Ti<sub>2</sub>WAl<sub>9</sub> in Fmmm | EAM (force field) (remark: doubtful: it relaxed to a cell whose proportions differ from the given one's by over 8%) | bulk elastic modulus: 77 GPa
Na<sub>2</sub>SnCl<sub>4</sub> in Cmmm | LDA | bulk elastic modulus: 23 GPa
Sc<sub>2</sub>CuNi<sub>5</sub>Ge in Cm | SevenNet-0 (machine-learned potential) | bulk elastic modulus: 139 GPa
Hf<sub>2</sub>TiCrC<sub>4</sub> in C2/m | MACE-MPA-0 (machine-learned potential) | bulk elastic modulus: 243 GPa
CsKTe in P4/nmm | PET-OMat-S (machine-learned potential) | bulk elastic modulus: 12 GPa
Sc<sub>2</sub>GaAlAs<sub>4</sub> in Amm2 | SevenNet-l3i5 (machine-learned potential) | bulk elastic modulus: 52 GPa
FePtCuNi<sub>2</sub> in Pm | MACE-MPA-0 (machine-learned potential) | bulk elastic modulus: 177 GPa
Rh<sub>3</sub>Sn in Fmmm | HSE12 | bulk elastic modulus: 237 GPa
CoRh<sub>4</sub>PtNi<sub>2</sub> in Cm | PET-OMat-S (machine-learned potential) | bulk elastic modulus: 198 GPa
Au<sub>7</sub>In<sub>6</sub>Sb<sub>2</sub> in P-3m1 | PBEsol | bulk elastic modulus: 81 GPa
RhBiS<sub>2</sub> in R-3m | PBEsol | bulk elastic modulus: 95 GPa
NbPtNi4 in F-43m | SevenNet-0 (machine-learned potential) | bulk elastic modulus: 216 GPa
Hf<sub>2</sub>Zr<sub>2</sub>GaSi in C2 | r²SCAN | bulk elastic modulus: 127 GPa
ZnV<sub>2</sub>O<sub>6</sub> in Amm2 | MACE-MPA-0 (machine-learned potential) | bulk elastic modulus: 62 GPa [lab value: ZnV2O6 (monoclinic ambient phase, C2/m): bulk modulus 129 GPa (300 K, high-pressure synchrotron powder XRD)]
NbPtPd<sub>4</sub> in Cmmm | PET-OMat-S (machine-learned potential) | bulk elastic modulus: 180 GPa
ZrGeO<sub>4</sub> in P4/nbm | HSE06 | bulk elastic modulus: 243 GPa [lab value: ZrGeO4 (I41/a): bulk modulus 238 GPa]